At the r²SCAN+U level, Rb2UCl5F (Cm) shows an on-site magnetic moment m_U of 1.61 μB. According to DFT (r2SCAN), Pd4Cu7Ag (P-1) has a palladium 4d occupation number per atom of 9.5, a palladium 4d band centre (filled states only, Fermi level at zero) of -2.73 eV, a copper 3d occupation number per atom of 9.8, a copper 3d band centre (filled states only, Fermi level at zero) of -2.45 eV, a silver 4d occupation number per atom of 9.8 and a silver 4d band centre (filled states only, Fermi level at zero) of -5.06 eV. According to DFT (r2SCAN), Ir2RhSn2Y3Zn (Amm2) has an average net Bader charge per Y atom of 1.71 e, an average net Bader charge per Rh atom of -1.27 e, an average net Bader charge per Ir atom of -1.89 e, an average net Bader charge per Zn atom of -0.10 e and an average net Bader charge per Sn atom of 0.01 e. At the hybrid DFT (HSE06) level, LiO2 (Pbca) shows a largest absolute integrated magnetization in any O atomic sphere of 0.31 μB. According to DFT (r2SCAN), GaInMgO4 (R3m) has a computed minimum direct band gap of 2.89 eV. According to DFT (r2SCAN), Ca2PtSn3 (Cm) has a mean atoms-in-molecules (AIM) basin volume for Ca of 15.0 Å3, a mean atoms-in-molecules (AIM) basin volume for Pt of 31.2 Å3 and a mean atoms-in-molecules (AIM) basin volume for Sn of 30.1 Å3. According to DFT (r2SCAN), AgMg2Pd5 (Pbam) has an electric field gradient Vzz at Mg of -0.21 ×10²¹ V/m², a ηQ(Mg) of 0.27, a magnitude of CQ(Mg) of 1.03 MHz, a highest nuclear quadrupole resonance frequency of magnesium of 0.305 MHz, an electric field gradient Vzz at Ag of -5.84 ×10²¹ V/m² and a ηQ(Ag) of 0.03. At the DFT (r2SCAN) level, CaMgOS (Pca21) shows a volume per atom of 18.0 Å³/atom. Measurements on MnCoGe (hexagonal Ni2In-type, P63/mmc) find an ordered moment of 2.4 μB (for Mn, NMR). According to DFT (r2SCAN), MnCoGe (P-62m) has an on-site magnetic moment m_Mn of 3.39 μB and an on-site magnetic moment m_Ge of -0.09 μB. According to r²SCAN+rVV10, BiLa3N (P-1) has a La–N nearest-neighbor distance of 2.50 Å and a La–Bi nearest-neighbor distance of 3.26 Å. At the DFT (r2SCAN) level, BGaO3 (Pnma) shows a hole mass along the b-axis of 3.2 m0, a hole effective mass along the c axis of 8.2 m0 and a mh* along a of 10 m0. According to r²SCAN+U, Cs2CrCl5·4H2O (C2/c) has a C44 of 10.0 GPa, a C55 of 8.8 GPa, a C66 of 8.2 GPa, a C15 of 3.3 GPa, a C25 of 0.3 GPa and a C35 of -0.6 GPa. At the DFT (r2SCAN) level, Au4CaSi (Cmcm) shows an orbital-resolved DOS at EF for Ca 3d (eV⁻¹ per Ca atom) of 0.35, an orbital-resolved DOS at EF for Au 5d (eV⁻¹ per Au atom) of 0.10 and an orbital-resolved DOS at EF for Si 3p (eV⁻¹ per Si atom) of 0.58. According to DFT (r2SCAN), Mn5Nb4Sc (P4/mmm) has a Nb–Mn nearest-neighbor distance of 2.64 Å and a Sc–Mn nearest-neighbor distance of 2.95 Å. According to DFT (r2SCAN), CMgMnRu2 (P4/mmm) has a real part of the dielectric function at 633 nm of 2.8 and an ε2 at 633 nm of 17. According to DFT (r2SCAN), La3Sn (I4/mmm) has an unscreened free-carrier plasma energy ħω_p of 3.77 eV, a lowest bare plasma energy over all polarisations of 3.37 eV, a lowest bulk plasmon energy of 9.97 eV, a plasmonic quality factor −ε1/ε2 at 633 nm of 0.34, a fraction of incident sunlight absorbed by an opaque specimen of 36 % and a visible light transmittance of a 10 nm film of 24 %. Experiment gives O5V2 (Pmmn) a refractive index of 2.42. According to r²SCAN+rVV10 shifted to the HSE06 gap, O5V2 (Pnma) has a refractive index for 589 nm light polarised parallel to the a-axis of 2.16, a refractive index along the b axis at 589 nm of 2.13 and a real part of the refractive index for E ∥ c at 589 nm of 2.13. According to r²SCAN+rVV10, Cl6K3Na2Tl (C2/m) has a conduction-band effective mass of 1.10 m0. According to DFT (r2SCAN), CuRuSc6 (I4/mmm) has a magnitude of CQ(Cu) of 2.42 MHz and a highest nuclear quadrupole resonance frequency of copper of 1.21 MHz. According to r²SCAN+U, Mo2O15P4 (P21) has a largest sphere-integrated spin magnetisation of 0.43 μB, a mean spin splitting ⟨ΔEs⟩ of the filled bands (topmost 1 eV) of 0.002 eV, an average spin splitting within 1 eV above the conduction band minimum of 0.004 eV and a total energy of the lowest non-AM ordering minus that of the lowest AM ordering of -0.1 meV per magnetic atom. According to DFT (r2SCAN), PPd8Ti2 (Immm) has a (ρλ)_max (worst transport axis) of 70.5 ×10⁻¹⁶ Ω m². At the r²SCAN+rVV10 level, SnTe2 (R-3m) shows a mean atoms-in-molecules (AIM) basin volume for Sn of 21.4 Å3 and a mean atoms-in-molecules (AIM) basin volume for Te of 36.7 Å3. At the DFT (r2SCAN) level, Hf3NZn3 (Fd-3m) shows a compression modulus of 150 GPa. According to r²SCAN+U, F6FeNaSr (P212121) has an effective density of states in the valence band at 300 K of 1.5e+21 cm⁻³, a ΔE to next VB (same spin) of 0.00 eV and an E_VBM − E_VBM(opposite spin) of 0.86 eV.